Sb$_2$Te$_3$ [R-3m] ((0001) in-plane biaxial strain of -4.5%) was studied in PBE+D3(BJ), where its strain normal to the (0001) plane equals 4.785 %. TaW$_6$Mo [P2/m] was studied in GGA-PBE, where its volume equals 16.2 Å³ per atom. Within MS2, zinc-blende BeSe [F-43m] (-1% uniaxial strain along [110]) is found to have a volume of 16.9 Å³ per atom. Within PBE+D3, GeSi2N4 [P21/m] (-1.6% biaxial strain in the (001) plane) is found to have a calculated smallest direct gap of 3.808 eV. Within PET-OMat-S (machine-learned potential), HfVTi$_2$O$_8$ [P422] is found to have a lowest optical phonon at the zone centre (negative if imaginary) of 79.07 cm⁻¹. Ag$_2$CdTl [Pmm2] (uniaxial strain ∥ [100]: -3%) was studied in GGA-PBE, where its density of states within about 0.2 eV of the Fermi level equals 0.321 states/eV per atom and its uniaxial stress, positive in tension equals -1.871 GPa. Within LDA, Sn [I4/mmm] is found to have a volume of 35.5 Å³ per atom. Experiment gives Sn (I41/amd) a volume of 27.06 Å³/atom (298 K, diffraction). Within GGA-PBE, Li$_2$CaSi [Pm-3m] is found to have a density of 1.688 g/cm³, a mean distance to the nearest neighbour of 2.734 Å and a lattice constant a of 6.860 Å. Within HSE06@PBE, ordered Ga$_{1.5}$Al$_{0.5}$O$_3$ [R3] ((0001) in-plane biaxial strain of +1.5%) is found to have a calculated band gap of 4.36 eV. In experiments on Ga1.5Al0.5O3 (alloy, monoclinic beta, C2/m), the band gap is 5.15 eV (film, XPS energy loss onset). Within PBE+D3(BJ), NbPBr [P-6m2] is found to have a volume of 19.7 Å³ per atom. La3Y3TaNbS14 [P1] was studied in revTPSS (remark: doubtful), where its mean electron mass equals 1.40 electron masses. Within AM05, Nb$_2$S$_5$ [I4/mmm] is found to have an energy of formation of -0.55 eV per atom. Within GGA-PBE, CrTiZrN$_3$ [Imm2] is found to have a net moment of 0.37 μB per atom. Ba$_2$LaAg$_5$S$_6$ [C2/m] was studied in HSE06@PBE, where its calculated smallest direct gap equals 2.609 eV. Within GGA-PBEsol, Mn$_2$FeTe$_3$ [R-3c] (under 8 GPa) (remark: doubtful) is found to have a lattice constant a of 6.755 Å, a lattice constant c of 14.93 Å, a mean distance to the nearest neighbour of 2.528 Å, a shortest distance from Te to its first shell of neighbours of 2.570 Å and a longest distance from Te to its first shell of neighbours of 2.576 Å. Within r²SCAN, antifluorite Li$_2$O ((110)-plane biaxial strain: +3.6%, cell clamped out of plane) (remark: doubtful) is found to have a lowest optical phonon at the zone centre (negative if imaginary) of 369.7 cm⁻¹.